When MgCu5S3Te3 in P3m1 is calculated with optB88-vdW, the calculated band gap is 0.00 eV.

We ran HSE06 on V2GaS4 in I4_1/amd (remark: doubtful: the run may have ended in a false, metastable or unconverged electronic or spin state) and found that its calculated band gap is 0.00 eV.

When NiV2S4 in C2/m is calculated with r2SCAN (remark: doubtful: a missing or small moment may come from starting with too little spin, or none), the calculated band gap is 0.00 eV.

We ran PBE0 on Pb3CaO4 in Cmmm and found that its calculated band gap is 0.81 eV.

When Pb3SnS4 in C2/c (-1.5% uniaxial strain along [001]) is calculated with HSE06, the calculated band gap is 0.36 eV.

When ordered Mg0.25Cd0.75Se0.5Te0.5 in Cmm2 is calculated with HSE06, the calculated band gap is 1.74 eV.

We ran vdW-DF-cx on PtHg4Cu3 in Pmmm and found that its calculated band gap is 0.00 eV.

When Hf3Ru4N7 in C2/m is calculated with r2SCAN, the calculated band gap is 0.00 eV.

When CaTiF6 in Fm-3m (+1% biaxial strain in the (001) plane) is calculated with LDA, the calculated band gap is 4.80 eV.

When HfZr3O8 in P1 (+0.75% biaxial strain in the (001) plane) is calculated with HSE06@PBE, the calculated band gap is 5.82 eV.

We ran HSE06 on Cr4TiSe8 in P-3m1 and found that its calculated band gap is 0.00 eV.

When Ba2HgP2 in Cmc21 is calculated with HSE06, the calculated band gap is 0.99 eV.

We ran GW (G0W0 from PBE) on Bi2Se2Te in R3m (+3% biaxial strain in the (0001) plane) and found that its calculated band gap is 0.42 eV. In the lab, unstrained Bi2Se2Te (alloy, R-3m) shows a band gap of 0.25 eV (ARPES at 10-80 K).

When LuTaO4 in Cmc2_1 (+3% uniaxial strain along [001], other dimensions held) is calculated with TASK, the calculated band gap is 4.57 eV.

When Mg3Pb4S7 in R-3m (+2.25% shear strain between [1-100] and [0001]) is calculated with HSE06, the calculated band gap is 0.37 eV.

We ran MS-B86bl on HfPd4Al3 in R-3m (-1% biaxial strain in the (0001) plane) and found that its calculated band gap is 0.00 eV.